DFT results

rhombohedral CoAg [R-3m], biaxially strained by +1.6% in the (0001) plane, cell otherwise fixed | EAM (force field) | strain energy per atom: 7.780 meV/atom | average in-plane stress (σxx + σyy)/2 (tensile > 0): 5.252 GPa
wurtzite aluminum arsenide, uniaxial strain ∥ [0001]: +2%, transverse dimensions constant | rVV10 | directionally averaged hole effective mass (harmonic mean): 0.226 m0 | strain energy per atom: 4.014 meV/atom | uniaxial tensile stress (negative in compression): 2.678 GPa
tetragonal Co2IrNi [P4/mmm] | MACE-MPA-0 (machine-learned potential) (remark: without LO-TO splitting) | highest Γ-point phonon frequency: 210 cm-1
Sr2AuCd3 [Imm2] | MACE-MPA-0 (machine-learned potential) | lowest ω_opt(Γ) (< 0 if imaginary): -28.01 cm-1
tetragonal SrNa2S2 [I4/mmm], constrained to the SrAg2S2 lattice | rMGGAC | theoretical bandgap energy: 3.27 eV
orthorhombic Fe3Al2 [Fdd2], -1.6% (010) biaxial strain | MEAM (force field) | mean atomic volume: 12.4 Å³/atom
trigonal Hg5ZnSe5Te [P3] | DFT (r2SCAN) | mean atomic volume: 29.3 Å³/atom
tetragonal TaNi6Ga [P4/mmm] | LDA (VWN) | electronic density of states near the Fermi level (within about 0.2 eV): 0.211 states/eV per atom
MgCd5Se3Te3 [Pm] | HSE12s | theoretical direct band gap: 1.383 eV
Zr2Nb2B3 [C2/m] | hybrid DFT (HSE06) | E_f: -0.50 eV/atom
monoclinic HgZnSSe [P2/m] | DFT (r2SCAN) | theoretical bandgap energy: 0.00 eV
Au2PdSn4 [R-3m] | DFT (PBEsol) | lowest ω_opt(Γ) (< 0 if imaginary): 26.91 cm-1
Rb8AgAuBr6 [Immm] | SG4 (remark: doubtful: it includes the strain energy of another functional's geometry) | E_f: -1.26 eV/atom
orthorhombic MgSn4N5 [Immm] | DFT (PBEsol) | mean atomic volume: 13.2 Å³/atom
orthorhombic palladium disulfide (PdS2) [Pnnm], +3.6% (100) biaxial strain | DFT (PBEsol) | theoretical bandgap energy: 0.00 eV; vs lab value: unstrained PdS2 (Pbca): band gap = 0.8 eV (powder, upper end of quoted experimental range 0.7-0.8 eV)
cubic UV2 [Fd-3m], +4.5% [001] uniaxial strain | hybrid DFT (HSE06) | theoretical bandgap energy: 0.00 eV